Simulation summary

optB86b-vdW gives Sc2InSe in R3m a D(E) averaged from about 0.2 eV below to about 0.2 eV above EF of 0.686 states/eV per atom and an average Fermi velocity of 3.265 10⁵ m/s. HSE06 hybrid DFT gives orthorhombic Y4NiGa3 in Imm2, No. 44 (remark: doubtful: it includes the strain energy of another functional's geometry) an enthalpy of formation of -0.65 eV/atom. r2SCAN meta-GGA gives rhombohedral IrCo2AgAl4 in R-3m, No. 166 (with the lattice vectors of IrCo2NiAl4) a mean nearest-neighbour distance of 2.460 Å and a ⟨d⟩ from the Ag site to its 8 NNs of 2.531 Å. HSE06+D3(BJ) gives triclinic C9H5N in P-1, No. 2 (remark: doubtful) a conduction-band effective mass of 1.95 m0. r2SCAN meta-GGA gives orthorhombic Ti6W5Al in Immm, No. 71 (under uniaxial strain of -1.5% in the [100] direction) a volume of 15.9 Å3/atom. r2SCAN+D3(BJ) gives triclinic Zr3SnSe6Te2 in P1, No. 1 a largest Se–ligand distance in the first coordination shell of 2.859 Å. DD-r2SCANH predicts that Li2TeF6 in P-31m (P-31m order with 67% unlike pairs) has a calculated band gap of 7.41 eV. r2SCAN+D3(BJ) predicts that C8O4Se2 in Pnnm has a volume of 14.8 Å3/atom. Experiment gives it a volume of 15.39 Å³/atom (diffraction). GGA-PBEsol predicts that tetragonal Mn2GeSe4 in I-42m, No. 121 has an a-axis lattice constant of 5.519 Å, a c-axis lattice parameter of 10.99 Å, a calculated density of 4.945 g/cm^3, a mean nearest-neighbour distance of 2.410 Å, a distance from germanium to the closest atom in its first coordination shell of 2.396 Å and a largest Ge–ligand distance in the first coordination shell of 2.396 Å. Experiment gives Mn2GeSe4 (orthorhombic) a density of 5.062 g/cm³ (X-ray density from lattice parameters). WC gives RbBaHgBi in F-43m a directional harmonic mean hole mass ⟨1/mh*⟩⁻¹ of 0.367 m0. r2SCAN meta-GGA gives tetragonal InTe (under uniaxial strain of +0.8% in the [001] direction) a calculated band gap of 0.15 eV. As measured, unstrained InTe (tetragonal TlSe-type, I4/mcm) has a band gap of 0.4 eV (77 K, scanning tunnelling spectroscopy). r2SCAN0 predicts that monoclinic Sr3Mg2P4 in C2/m, No. 12 ((100) biaxial strain, ε = -1%) (remark: doubtful) has a calculated minimum direct energy gap of 1.371 eV. r2SCAN meta-GGA gives trigonal Mg3Zn5S6Te2 in P3m1, No. 156 an enthalpy of formation of -1.08 eV/atom. r2SCAN meta-GGA gives tetragonal Pb4HgTe5 in I4/mmm, No. 139 a D(E) averaged from about 0.2 eV below to about 0.2 eV above EF of 0.141 states/eV per atom. r2SCAN+rVV10 gives monoclinic CdHg4Se3Te2 in Cm, No. 8 a volume of 31.1 Å3/atom. PBEsol+SOC predicts that Li5SbO4 in C2/m has a D(E) averaged from about 0.2 eV below to about 0.2 eV above EF of 0.341 states/eV per atom. r2SCAN+D3(BJ)+SOC gives pyrite PtN2 ((001) biaxial strain, ε = -1.6%) (remark: doubtful) a directional harmonic mean hole mass ⟨1/mh*⟩⁻¹ of 0.316 m0. GGA-PBEsol predicts that AuCu I (under uniaxial strain of -0.8% in the [110] direction) has a D(E) averaged from about 0.2 eV below to about 0.2 eV above EF of 0.284 states/eV per atom, a strain energy of 0.068 meV/atom and a uniaxial stress (tension positive) of -0.565 GPa. HSE06 hybrid DFT predicts that Li2ZnGeS4 in I-42m has an enthalpy of formation of -0.98 eV/atom. HSE06 hybrid DFT predicts that orthorhombic Ga2BiSbO8 in Immm, No. 71 has a calculated minimum direct energy gap of 1.559 eV. GGA-PBEsol gives InGa3Al3Sb7 in R3m a lowest Γ-point phonon frequency excluding acoustic modes (imaginary reported as negative) of 24.77 cm^-1. DD-r2SCANH predicts that tetragonal Zn2MgSi2O7 in P-421m, No. 113 has a calculated band gap of 5.63 eV. HSE06 hybrid DFT gives Cs2PdMgBr6 in I4/mmm a volume of 34.1 Å3/atom. r2SCAN meta-GGA gives rhombohedral LaAlP2O6 in R-3m, No. 166 (remark: doubtful) a directional harmonic mean hole mass ⟨1/mh*⟩⁻¹ of 1.980 m0. DFT-LDA predicts that hexagonal MnWP2 in P63/mmc, No. 194 has a ν (Hill average) of 0.243, a vL (polycrystal) of 6.572 km s⁻¹, a shear sound speed (polycrystalline) of 3.827 km s⁻¹ and a Debye temperature from elastic constants of 539.6 K. HSE06+D3 gives C10H6Se2 in P-1 (on the lattice of C10H6S2) a calculated band gap of 3.06 eV. HSE06+D3(BJ) gives monoclinic C2N4O4S3 in C2/c, No. 15 (external pressure of 1.5 GPa) a volume of 13.9 Å3/atom. In experiments on C2N4O4S3 (C2/c) at ambient pressure, the volume is 15.61 Å³/atom (293 K, diffraction). MACE-MPA-0 (machine-learned potential) predicts that tetragonal Ba8LaYSe10 in P4, No. 75 has an enthalpy of formation of -1.98 eV/atom. GGA-PBEsol predicts that monoclinic Ba4Mo2SO7 in C2/m, No. 12 has a volume of 16.4 Å3/atom. GGA-PBEsol gives tetragonal SrTa2O6 in P4/mmm, No. 123 ((001) biaxial strain, ε = -1%) a median optical transition energy of 6.413 eV, a strain energy of 4.224 meV/atom and a half-trace of the in-plane stress tensor (compression negative) of -4.701 GPa. B3LYP predicts that α-WO3 in P4/ncc, No. 130 (under uniaxial strain of +3.6% in the [100] direction) has a calculated minimum direct energy gap of 1.982 eV. Experiment gives unstrained WO3 (P21/c) a smallest direct gap of 3.5 eV (direct optical gap, photoelectrochemical). r2SCAN meta-GGA predicts that orthorhombic Hf2Co3NiSi4 in C222, No. 21 has an a-axis lattice constant of 5.235 Å, a b-axis lattice constant of 9.584 Å, a c-axis lattice parameter of 5.235 Å, a calculated density of 8.912 g/cm^3 and a mean nearest-neighbour distance of 2.346 Å.